DFT results

[r2SCAN meta-GGA] Ti2S3 (titanium sesquisulfide) (C2/m), no spin: volume = 17.4 Å³ per atom
[AFQMC on cohesion (against r2SCAN+rVV10)] CdGaAlSe4 (I-4): correction by AFQMC to the cohesive energy = -0.10 eV per atom
[r2SCAN+rVV10] AgFe2InTe4 (I-42m): formation energy = -0.12 eV per atom
[r2SCAN meta-GGA] PrMnCoSi2 (I-4m2), (103) surface: surface energy = 1.42 J/m²
[PBEsol+DMFT at 600 K, paramagnetic] orthorhombic GdTiO3: largest instantaneous local moment along one axis by DMFT = 1.32 μB, paramagnet's largest lasting local moment along one axis by DMFT = 0.90 μB, gap of the paramagnet by DMFT = 0.55 eV
[r2SCAN meta-GGA] CsK2AlO3 (C2/m): net magnetic moment = 0.00 μB per atom
[r2SCAN+rVV10] vacancy-ordered double perovskite cesium hexabromotellurate: shear modulus = 9 GPa, Young's modulus = 22 GPa
[r2SCAN meta-GGA] wurtzite zinc(II) oxide: volume = 11.8 Å³ per atom [observed: volume = 11.90 Å³/atom (298 K, diffraction)]